Simulation summary

compound & symmetry & system & theory & remark & formation energy [eV per atom] & expt. \\
\hline
Au3Li4 & Immm & - & r2SCAN meta-GGA & - & -0.54 & - \\
MgZr2N & C2/m & - & r2SCAN meta-GGA & - & -1.00 & - \\
CsTaI3 & P63/mmc & - & GGA-PBEsol & - & -0.82 & - \\
Cd3Y2O6 & R3m & - & GGA-PBEsol & - & -2.17 & - \\
NiAu5Ag2 & I4/mmm & - & SevenNet-0 (machine-learned potential) & - & 0.02 & - \\
Zr2Ti2Mo3N7 & R3m & - & r2SCAN meta-GGA & - & -1.16 & - \\
CoAu2In2 & P-3m1 & - & SCAN+rVV10 & doubtful: it includes the strain energy of another functional's geometry & -0.09 & - \\
Zr5In2N3 & R-3m & - & PET-OMat-S (machine-learned potential) & - & -1.25 & - \\
GaAl4N2Sb3 & R3m & - & mBEEF & doubtful: it includes the strain energy of another functional's geometry & -0.04 & - \\
CaNi2AlIn & I-4m2 & - & r2SCAN meta-GGA & - & -0.29 & - \\
ZnMoO4 & Cmcm & - & r2SCAN meta-GGA & - & -2.00 & ZnMoO4 (P-1): formation enthalpy = -1139.7 kJ/mol \\
Sn2GePb5 & Amm2 & - & PET-MAD-S 1.6 (machine-learned potential) & - & 0.17 & - \\
Pd2VMo2Se10 & P-3m1 & - & HSE06 hybrid DFT & doubtful: it includes the strain energy of another functional's geometry & -0.38 & - \\
CdIn4P4S & R3m & - & r2SCAN meta-GGA & - & -0.45 & - \\
BaCo2Si2 & I4/mmm & - & GGA-PBEsol & - & -0.53 & - \\
Mo2InC & P63/mmc & - & GGA-PBEsol & - & -0.07 & - \\
Mn4ZnGaC2 & P-6m2 & - & DFT-LDA & doubtful: it includes the strain energy of another functional's geometry & -0.03 & - \\
HfMn2P2 & I4/mmm & - & HSE06 hybrid DFT & - & -0.19 & - \\
BaHgSn & P63/mmc & - & r2SCAN meta-GGA & - & -0.70 & - \\
PbBi3Fe3TiO12 & R3 & - & GGA-PBEsol & doubtful & -1.51 & - \\
MgGeO2 & Cm & - & r2SCAN+rVV10 & - & -2.00 & - \\
Ni7Cu3 & C2/m & - & DFT-LDA & doubtful: it includes the strain energy of another functional's geometry & 0.06 & - \\
Y6ScInN8 & P2/m & - & MACE-MPA-0 (machine-learned potential) & - & -1.50 & - \\
YPdSi & P63/mmc & - & r2SCAN meta-GGA & doubtful: it relaxed to a cell whose proportions differ from the given one's by over 8% & -1.00 & - \\
Hg3S2Te & Cc & Cc order & r2SCAN meta-GGA & doubtful & -0.18 & - \\
IrGe & Pnma & - & SCAN & doubtful: it includes the strain energy of another functional's geometry & -0.38 & formation enthalpy = -66.2 kJ/mol, or -0.343 eV per atom (by direct synthesis calorimetry) \\
V4CoSe8 & C2/m & - & r2SCAN meta-GGA & - & -0.83 & - \\
CuHgGe2P3As & P1 & - & BEEF-vdW & doubtful: it includes the strain energy of another functional's geometry & 0.08 & - \\
PtCo5Al6 & Cmmm & - & BEEF-vdW & - & -0.64 & - \\
In2Al3P5 & R3m & - & r2SCAN meta-GGA & - & -0.56 & - \\
Ta2Mo3 & I4/mmm & - & DFT-LDA & - & -0.19 & - \\
VNi7 & P-6m2 & - & HSE06 hybrid DFT & doubtful: a missing or small moment may come from starting with too little spin, or none & 0.12 & - \\